First-principles data

| Crystal | Symmetry | System | Method | Remark | Result | experiment |
|---|---|---|---|---|---|---|
| WNbS4 | P-6m2 | +1% biaxial strain in the (0001) plane | LDA | - | calculated band gap 0.00 eV | - |
| HfMoN2 | P-6m2 | - | PET-OMat-S (machine-learned potential) | - | bulk modulus 250 GPa | - |
| rhombohedral FeBi2ScO6 | R3 | under biaxial strain of -2% in the (0001) plane | HSE06 | - | net moment 0.50 μB per atom | - |
| trigonal CSi3 | P3m1 | - | PBE | - | volume 14.9 Å³ per atom | - |
| rutile TiO2 | P42/mnm | +1% uniaxial strain along [001] | GFN1-xTB (tight binding) | without LO-TO splitting | top optical phonon 669 cm⁻¹ | unstrained TiO2 (rutile, P42/mnm): highest zone-centre phonon = 826 cm⁻¹ (Raman-active B2g mode) |
| tetragonal V3Hf2N5 | I4/mmm | with the lattice vectors of Hf2Zr3N5 | LDA | - | density of states within about 0.2 eV of the Fermi level 0.850 states/eV per atom | - |
| trigonal ordered In0.5Ga0.5P | P3m1 | - | revPBE | - | calculated band gap 0.78 eV | In0.5Ga0.5P (phase not stated): band gap = 1.8 eV |
| rhombohedral Fe3Y | R-3m | +1.5% axial strain in the [0001] direction | r2SCAN | - | net moment 1.64 μB per atom | Fe3Y (R-3m): net moment = 1.33 μB/atom (at 2 K, by SQUID magnetometry, on a polycrystal) |
| orthorhombic Si3Ge2Sn | Imm2 | - | PBE | - | volume 23.8 Å³ per atom | - |
| α-GaPO4 | P3121 | under biaxial strain of +0.75% in the (0001) plane | PBE | doubtful: the differences between the cells may be largely numerical noise or rounding | hole mass (harmonic mean over directions) 6.155 m_e | - |
| tetragonal ReWO6 | P4/mmm | - | PET-MAD-S 1.6 (machine-learned potential) | - | bulk modulus 240 GPa | - |
| hexagonal ordered Sn0.25Ge0.75 | P-6m2 | - | PBE | - | energy of formation 0.05 eV per atom | - |
| trigonal AsAlN2 | P3m1 | - | PBE | - | lowest optical phonon at the zone centre (negative if imaginary) 108.9 cm⁻¹ | - |
| LaMn2Ag3 | P6/mmm | - | MACE-MPA-0 (machine-learned potential) | - | lowest optical phonon at the zone centre (negative if imaginary) 36.53 cm⁻¹ | - |
| tetragonal Ag2Na3 | P4/mmm | at a pressure of 2 GPa | LDA | - | volume 20.4 Å³ per atom | - |
| orthorhombic NiPtFeMn | Pmmm | +1.5% axial strain in the [100] direction | PBE | - | volume 13.1 Å³ per atom | - |